First-principles data

We ran HSE06 on Al3GaPBi2Sb (space group Cm) (remark: doubtful: it includes the strain energy of another functional's geometry) and found that its energy of mixing from Ga4PBi2Sb and Al4PBi2Sb in the I-42m structure is 1.822 meV/atom. We ran revPBE on the (11-20) facet of B2NP (space group #160) (8.7 Å thick) and found that its theoretical band gap is 0.34 eV. We ran LDA on an antimony-for-arsenic substitution (Sb_As) in Cu2BaPAs (space group #107) (substitution level 1/5) (remark: doubtful: it includes the strain energy of another functional's geometry) and found that its substitution energy is 0.37 eV. We ran PET-OMat-S (machine-learned potential) on ZnCuH3 (space group #221) and found that its volume is 8.7 Å³ per atom. We ran AM05 on the (010) surface of GaAl2PAs2 (space group Imm2) (6.0 Å film) and found that its electron affinity is 4.79 eV. We ran PW91 on Al substituting for Fe in CaMgFeH6 (space group F-43m) (1 in 4) (remark: doubtful) and found that its net spin moment of the cell is 0.407 μB and its largest spin moment on one atom is 0.094 μB. When the (010) facet of ZnGeN2 (space group #14) (6.4 Å thick) is calculated with LDA, the theoretical smallest direct gap is 1.643 eV. When bulk ZnGeN2 (Pna21) is measured, the band gap is 3.3 eV (approximate value). When an antimony-for-arsenic substitution (Sb_As) in In3P2As (space group #119) (substitution level 1/5) is calculated with GGA-PBE, the theoretical widest gap near the Fermi level is 0.224 eV and the theoretical gap between filled and empty levels is 0.224 eV. We ran r²SCAN on anti-NiAs-type NbN and found that its volume is 10.8 Å³ per atom. In experiments on NbN (P63/mmc), the volume is 10.55 Å³/atom (diffraction). When 3R-MoS2 (space group R3m) is calculated with LDA, the mean electron effective mass is 0.61 electron masses. In the lab, MoS2 (P63/mmc) shows an electron mass of 0.85 m_e (approximate, electron-doped surface layer, density of order 1e13 cm-2, ARPES). When a slab model of the (110) surface of CuAl (≈14 Å thick, Al → In substitution at the outermost Al sites) is calculated with LDA, the work function is 4.30 eV. When the (110) facet of Al3NiRu (space group #107) (6.5 Å thick) is calculated with GGA-PBEsol, the density of states within about 0.2 eV of the Fermi level is 0.463 states/eV per atom. We ran GGA-PBE on GaCuSSe (space group #9) and found that its lattice constant a is 7.813 Å, its lattice constant b is 7.815 Å, its lattice constant c is 6.696 Å, its density is 4.861 g/cm³, its mean distance to the nearest neighbour is 2.345 Å and its β of the conventional cell is 125.3 °. We ran PET-OMat-S (machine-learned potential) on NbVC2 (space group #187) and found that its volume is 10.2 Å³ per atom. When the (11-20) facet of ZnMgO2 (space group #166) (7.6 Å thick) is calculated with PBE+D3, the electron affinity is 3.90 eV. We ran GGA-PBEsol on the (110) surface of KH (space group Fm-3m) (7.9 Å film) and found that its ionization potential is 3.40 eV. We ran WC on the (0001) facet of hcp Cu (space group #194) (22.7 Å thick) and found that its density of states within about 0.2 eV of the Fermi level is 0.340 states/eV per atom. We ran HSE06 on a freestanding sheet of PtSnS4 (space group #10) (N = 2 layers) and found that its theoretical smallest direct gap is 2.276 eV. We ran HSE06 on the (10-10) facet of h-MgO (space group #194) (18.3 Å thick) and found that its electron affinity is 1.85 eV. In experiments on MgO (rocksalt, Fm-3m), the electron affinity is 0.85 eV (300 K). When FeHf6Sb2 (space group #189) is calculated with GGA-PBEsol, the density is 12.68 g/cm³, the mean distance to the nearest neighbour is 2.767 Å, the lattice constant a is 7.671 Å, the lattice constant c is 3.521 Å and the mean distance from Hf to its 2 nearest neighbours is 2.745 Å. Experiment gives FeHf6Sb2 (P-62m) a = 7.672, c = 3.614 Å (polycrystal, powder XRD). We ran GGA-PBEsol on NiRu2 (space group #164) and found that its density of states within about 0.4 eV of the Fermi level is 1.299 states/eV per atom. When Cs3Rb2Ca2As3 (space group Imm2) is calculated with GGA-PBE, the formation energy is -0.53 eV per atom. We ran r²SCAN on a neutral vacancy on the titanium sublattice (V_Ti) (site 1 of 2) in Ti4HfN5 (space group #166) (40-atom supercell, referenced to the pure elements) and found that its formation energy is 3.50 eV. We ran GGA-PBEsol on a slab model of the (100) surface of In (≈8 Å thick, In → Sn substitution at the outermost In sites) and found that its work function is 3.99 eV.